First-principles data

We ran DFT (PBEsol) on the (11-20) surface of In4AlAs5 in R3m (4.2 Å film) and found that its average nearest-neighbor distance is 2.536 Å, its film thickness measured between the outermost atomic centers is 2.780 Å and its shortest interatomic distance d_min is 2.406 Å.
When a (010)-oriented Ni2PAs surface in C2/m, no. 12 (7.0 Å film) is calculated with RPBE, the vacuum work function is 4.53 eV.
We ran AM05 on a neutral missing platinum atom (11-fold site) in Pt2Ge in P31m, no. 157 (27-atom cell) and found that its near-Fermi-level density of states (DOS, window half-width ≈ 0.4 eV) is 0.224 states/eV per atom.
We ran DFT (PBE) on MnCoFe4O8 in F-43m, no. 216 (remark: doubtful) and found that its net magnetization is 0.86 Bohr magnetons per atom. Experiment gives Co0.5Mn0.5Fe2O4 (Fd-3m) a saturation moment per atom of 0.53 μB (nanostructure, 4.2 K, VSM to 12 T).
When Bi2Sb2S3Te3 in Cm, no. 8 is calculated with PBE+D3(BJ), the average nearest-neighbor distance for antimony atoms is 2.683 Å.
We ran PBE+D3(BJ) on a neutral hydrogen interstitial in Ga2O3 in P-1, no. 2 (30-atom cell, Ga-rich) (remark: doubtful: it includes the strain energy of another functional's geometry) and found that its formation enthalpy is 0.98 eV.
When a sheet of BiSbSe2Te in R3m, no. 160 (1 layer) is calculated with PBE+D3(BJ), the cleaving energy is 0.43 J/m2.
We ran DFT (PBE) on a neutral missing iridium atom in IrNiSi2 in Pmm2, no. 25 (32-atom cell, from the pure elements) (remark: doubtful: it includes the strain energy of another functional's geometry) and found that its formation enthalpy is 1.81 eV.